Simulation summary

In5GaAs2P4 in P1, -2% uniaxial deformation along [010]
functional: MACE-MPA-0+D3(BJ) (machine-learned potential)
strain-induced change in total energy: 2.441 meV per atom
uniaxial tensile stress (negative in compression): -1.513 GPa

wurtzite magnesium oxide, 1.5 GPa
functional: SCAN
mean atomic volume: 11 Å³/atom
experiment: MgO (Fm-3m) at ambient pressure: volume 9.31 Å³/atom (296 K, diffraction)

TiNbTa2Si8 in C222, -2.4% (010) biaxial strain
functional: DFT (PBE)
mean density of states in a window of roughly ±0.4 eV centred on E_F: 0.298 states/eV per atom
strain-induced change in total energy: 25.47 meV per atom
average in-plane normal stress (+ tensile, − compressive): -12.18 GPa

NaLiCo2O4 in Pmm2
functional: PET-OMAD-S (machine-learned potential)
mean atomic volume: 9 Å³/atom

zinc-blende indium phosphide in F-43m
functional: r²SCAN+rVV10
Poisson's ratio (Voigt–Reuss–Hill average): 0.288
empirically predicted hardness H_V: 5.172 GPa
v_L (polycrystal): 4.923 km s⁻¹
shear sound speed (polycrystalline): 2.685 km s⁻¹
θ_D from the mean sound velocity: 303.0 K
experiment: Poisson's ratio 0.369 (zincblende, single crystal, 300 K, stress and transverse strain within {111} plane, from measured elastic constants, ultrasonic wave velocities), microindentation hardness 4.22 GPa (zinc blende, 20 g load, PMT-3 microhardness tester), longitudinal speed of sound 5.13 km/s (zincblende, 300 K), transverse speed of sound 3.103 km/s (zincblende, 300 K, one of two shear modes), Debye temperature 425 K (quoted as acoustic-phonon Debye temperature, approximate)

Ba2TiSnO6 in Amm2
functional: DFT (PBE)
average electron effective mass: 0.43 m_0

ordered Hf1.5Zr1.5N2O3 in Cm, strained +0.75% in shear between [001] and [100]
functional: DFT (PBEsol)
strain-induced change in total energy: 0.211 meV per atom
τ: 0.640 GPa

wurtzite CdTe in P63mc, +3% biaxial strain in the (0001) plane
functional: r²SCAN+rVV10
average electron effective mass: 0.08 m_0
experiment: unstrained CdTe (F-43m): electron mass 0.096 m_e (298 K, density-of-states)

CuPt-ordered In0.5Ga0.5P in R3m, 3 GPa
functional: mBJ
theoretical minimum direct band gap: 1.857 eV
experiment: In0.5Ga0.5P (R3m) at ambient pressure: band gap 1.8 eV (spontaneously ordered sample, approximate value)

tantalum carbide in F-43m
functional: WC
mean density of states in a window of roughly ±0.2 eV centred on E_F: 0.364 states/eV per atom
Fermi-surface average of v_F: 6.876 10⁵ m/s
Voigt–Reuss–Hill shear modulus: 82.06 GPa
isotropic Young's modulus in the Voigt–Reuss–Hill (VRH) scheme: 220.6 GPa
ΔE relative to the B1 phase: 599.2 meV per atom
experiment: TaC (Fm-3m): shear modulus 216 GPa (room-temperature experiment of Brown et al. 1966), Young's modulus 560 GPa

Al6P5As in Pmm2
functional: DFT (PBE)
crystal density: 2.547 g/cm3
⟨d_NN⟩: 2.391 Å
cell parameter a: 3.921 Å
unit cell dimension b: 11.77 Å
c lattice constant: 5.536 Å
average Al-site bond length (4 nearest neighbors): 2.400 Å

bismuth oxyselenide in I4/mmm, -2.4% axial strain along [001] at fixed cross-section
functional: PBE+D3(BJ)
lowest q = 0 optical phonon frequency ν_opt (minus sign if imaginary): 64.07 1/cm

Ti2N2O in Cmc2_1, at the lattice parameters of Ge2N2O
functional: HSEsol
theoretical minimum direct band gap: 3.122 eV

ordered Sn0.625Ge0.375O in P4mm, P4mm configuration, 17% heteroatomic pairs
functional: optB86b-vdW
remark: doubtful: it includes the strain energy of another functional's geometry
heat of formation: -1.4 eV/atom

MoSiC2 in R3m
functional: PET-MAD-S 1.6 (machine-learned potential)
heat of formation: 0.2 eV/atom

RuNiGaAl in P4mm, -2% (001) biaxial strain
functional: DFT (PBEsol)
out-of-plane strain normal to (001): 1.919 %